{"formula": "vacancy-ordered double perovskite Cs2GeCl6", "xc": "GGA-PBE", "a-axis length [Å]": 10.58, "experiment": "a = 10.21 Å"}
{"formula": "tetragonal CsPb2Br5", "sg": "I4/mcm", "case": "Ba substituting for Cs, 1 in 4", "xc": "GGA-PBE", "a-axis length [Å]": 8.643, "c lattice constant [Å]": 15.69, "average distance from the impurity site to the 10 nearest atoms [Å]": 3.590, "ΔV/V (per-atom volumes) [%]": -1.397}
{"formula": "RuFe2Ni3", "sg": "#123", "xc": "GGA-PBEsol", "a-axis length [Å]": 2.501, "c lattice constant [Å]": 10.77, "calculated density [g/cm^3]": 9.577, "mean NN distance [Å]": 2.491, "shortest nearest-neighbor distance [Å]": 2.480}
{"formula": "ZrHfS2Se2", "sg": "#164", "case": "As_S center, 1 in every 8 substituted", "xc": "PBE+D3(BJ)", "a-axis length [Å]": 3.672, "c lattice constant [Å]": 11.71, "average distance from the impurity site to the 3 nearest atoms [Å]": 2.689, "ΔV/V (per-atom volumes) [%]": -0.942}
{"formula": "fluorite-type CoSi2", "sg": "Fm-3m", "case": "Ge substituting for Si, 1 in 16", "xc": "GGA-PBE", "a-axis length [Å]": 5.377, "average distance from the impurity site to the 4 nearest atoms [Å]": 2.359, "ΔV/V (per-atom volumes) [%]": 0.990}
{"formula": "ZrTi4N5", "sg": "#87", "xc": "GGA-PBEsol", "a-axis length [Å]": 6.772, "c lattice constant [Å]": 4.304, "calculated density [g/cm^3]": 5.935, "mean NN distance [Å]": 2.084, "shortest nearest-neighbor distance [Å]": 2.067}
{"formula": "3R-MoTe2", "case": "Fe_Mo center, doped with 8.33% iron", "xc": "rev-vdW-DF2", "a-axis length [Å]": 3.541, "c lattice constant [Å]": 21.04, "average distance from the impurity site to the 6 nearest atoms [Å]": 2.617, "ΔV/V (per-atom volumes) [%]": -0.329}
{"formula": "La", "sg": "#139", "case": "Sr_La center, 1 in every 36 substituted", "xc": "GGA-PBEsol", "a-axis length [Å]": 3.635, "c lattice constant [Å]": 5.151, "average distance from the impurity site to the 12 nearest atoms [Å]": 3.774, "ΔV/V (per-atom volumes) [%]": 0.843}
{"formula": "Cu2ZnSnSe4", "sg": "#121", "xc": "GGA-PBEsol", "a-axis length [Å]": 5.672, "c lattice constant [Å]": 11.30, "experiment": "a = 5.688, c = 11.401 Å (powder XRD)"}
{"formula": "SnPtSe4", "sg": "#164", "case": "Bi_Se center (next to 3 Sn), 1 in every 16 substituted", "xc": "PBE+D3(BJ)", "a-axis length [Å]": 3.839, "c lattice constant [Å]": 10.69, "average distance from the impurity site to the 3 nearest atoms [Å]": 2.985, "ΔV/V (per-atom volumes) [%]": 0.928}
{"formula": "HfGeO4", "sg": "#119", "xc": "GGA-PBE", "a-axis length [Å]": 3.849, "c lattice constant [Å]": 10.21, "calculated density [g/cm^3]": 6.923, "mean NN distance [Å]": 1.948, "shortest nearest-neighbor distance [Å]": 1.909}
{"formula": "Ti2ReRu", "sg": "#225", "case": "Cr_Re center, 1 in every 8 substituted", "xc": "GGA-PBE", "a-axis length [Å]": 6.199, "average distance from the impurity site to the 8 nearest atoms [Å]": 2.717, "ΔV/V (per-atom volumes) [%]": -0.025}
{"formula": "GaAlP2", "sg": "P3m1", "case": "C substituting for P (site 4 of 6), 1 in 18", "xc": "DFT-LDA", "a-axis length [Å]": 3.781, "c lattice constant [Å]": 18.79, "average distance from the impurity site to the 4 nearest atoms [Å]": 2.007, "ΔV/V (per-atom volumes) [%]": -2.613}
{"formula": "Ge3Sn", "sg": "#12", "case": "As_Ge center (next to 2 Ge and 2 Sn), 1 in every 24 substituted", "xc": "GGA-PBEsol", "a-axis length [Å]": 15.50, "cell parameter along the b axis [Å]": 4.160, "c lattice constant [Å]": 7.213, "average distance from the impurity site to the 4 nearest atoms [Å]": 2.593, "ΔV/V (per-atom volumes) [%]": 0.402}
{"formula": "TiSSe", "sg": "P3m1", "xc": "PBE+D3(BJ)", "a-axis length [Å]": 3.416, "c lattice constant [Å]": 5.736, "calculated density [g/cm^3]": 4.553, "mean NN distance [Å]": 2.449, "mean spacing of neighbouring layers [Å]": 5.736}
{"formula": "Sn2S3Se", "sg": "#44", "case": "P_S center (site 3 of 3), 1 in every 12 substituted", "xc": "r²SCAN", "a-axis length [Å]": 7.490, "cell parameter along the b axis [Å]": 7.515, "c lattice constant [Å]": 10.61, "average distance from the impurity site to the 3 nearest atoms [Å]": 2.585, "ΔV/V (per-atom volumes) [%]": 1.285}
{"formula": "ScGaN2", "sg": "R-3m", "case": "Ca substituting for Sc, 25% Ca", "xc": "GGA-PBEsol", "a-axis length [Å]": 3.137, "c lattice constant [Å]": 14.87, "average distance from the impurity site to the 6 nearest atoms [Å]": 2.291, "ΔV/V (per-atom volumes) [%]": 2.903}
{"formula": "2H-MoS2", "case": "I_S center, doped with 25% iodine", "xc": "PBE+D3(BJ)", "a-axis length [Å]": 3.222, "c lattice constant [Å]": 12.75, "average distance from the impurity site to the 3 nearest atoms [Å]": 2.839, "ΔV/V (per-atom volumes) [%]": 10.71}
{"formula": "CoPd", "sg": "#164", "xc": "DFT-LDA", "a-axis length [Å]": 2.617, "c lattice constant [Å]": 8.330, "calculated density [g/cm^3]": 11.11, "mean NN distance [Å]": 2.468, "shortest nearest-neighbor distance [Å]": 2.367}
{"formula": "BiSbSe2Te", "sg": "#160", "xc": "r2SCAN+D3(BJ)", "a-axis length [Å]": 4.171, "c lattice constant [Å]": 29.75, "experiment": "a = 4.16, c = 29.41 Å (powder XRD of crushed crystals)"}
{"formula": "HfSn2S5Se", "sg": "#156", "xc": "r2SCAN+D3(BJ)", "a-axis length [Å]": 3.676, "c lattice constant [Å]": 17.95}
{"formula": "ZnMnS2", "sg": "P3m1", "case": "Cu substituting for Mn (site 2 of 2), 25% Cu", "xc": "GGA-PBE", "a-axis length [Å]": 3.860, "c lattice constant [Å]": 12.68, "average distance from the impurity site to the 4 nearest atoms [Å]": 2.327, "ΔV/V (per-atom volumes) [%]": -3.684}
{"formula": "CuCrS2", "sg": "#160", "case": "Ni_Cu center, 1 in every 7 substituted", "xc": "GGA-PBEsol", "a-axis length [Å]": 3.459, "c lattice constant [Å]": 17.98, "average distance from the impurity site to the 4 nearest atoms [Å]": 2.224, "ΔV/V (per-atom volumes) [%]": -0.984}
{"formula": "HfTi4S5Se5", "sg": "#156", "xc": "r2SCAN+D3(BJ)", "a-axis length [Å]": 3.518, "c lattice constant [Å]": 29.47}
{"formula": "WMoO6", "sg": "#99", "case": "H_O center (next to 1 Mo), 1 in every 24 substituted", "xc": "GGA-PBEsol", "a-axis length [Å]": 5.307, "c lattice constant [Å]": 3.919, "average distance from the impurity site to its closest neighbour [Å]": 1.738, "ΔV/V (per-atom volumes) [%]": -1.000}
{"formula": "CsRbNiF6", "sg": "F-43m", "case": "K substituting for Rb, 1 in 4", "xc": "GGA-PBEsol", "a-axis length [Å]": 8.643, "average distance from the impurity site to the 12 nearest atoms [Å]": 3.047, "ΔV/V (per-atom volumes) [%]": -0.738}
{"formula": "MgGeP2", "sg": "#122", "xc": "GGA-PBEsol", "a-axis length [Å]": 5.767, "c lattice constant [Å]": 10.54, "calculated density [g/cm^3]": 3.010, "mean NN distance [Å]": 2.380, "avg. distance from Mg to its 4 NNs [Å]": 2.535, "experiment": "MgGeP2 (sphalerite, F-43m): density 2.92 g/cm³ (298 K, X-ray)"}
{"formula": "Sb2Se3", "sg": "Pnma", "case": "As substituting for Se (3-fold site), 1 in 24", "xc": "PBE+D3(BJ)", "a-axis length [Å]": 11.76, "cell parameter along the b axis [Å]": 3.976, "c lattice constant [Å]": 11.22, "average distance from the impurity site to the 3 nearest atoms [Å]": 2.731, "ΔV/V (per-atom volumes) [%]": -0.370}
{"formula": "Pb2CSe2", "sg": "I-4m2", "case": "As substituting for C, 1 in 5", "xc": "PBE+D3(BJ)", "a-axis length [Å]": 4.013, "c lattice constant [Å]": 16.51, "average distance from the impurity site to the 4 nearest atoms [Å]": 2.795, "ΔV/V (per-atom volumes) [%]": 3.542}
{"formula": "skutterudite IrSb3", "xc": "r²SCAN", "a-axis length [Å]": 9.327, "experiment": "a = 9.253 Å (skutterudite, 298 K)"}
{"formula": "Pb3CdTe4", "sg": "#166", "case": "Sb_Cd center, 1 in every 4 substituted", "xc": "GGA-PBEsol", "a-axis length [Å]": 4.471, "c lattice constant [Å]": 44.22, "average distance from the impurity site to the 6 nearest atoms [Å]": 3.078, "ΔV/V (per-atom volumes) [%]": 0.685}
{"formula": "Pt2SSe3", "sg": "#156", "case": "Sb_Se center (site 1 of 3), 1 in every 12 substituted", "xc": "PBE+D3(BJ)", "a-axis length [Å]": 3.740, "c lattice constant [Å]": 9.560, "average distance from the impurity site to the 3 nearest atoms [Å]": 2.640, "ΔV/V (per-atom volumes) [%]": 0.975}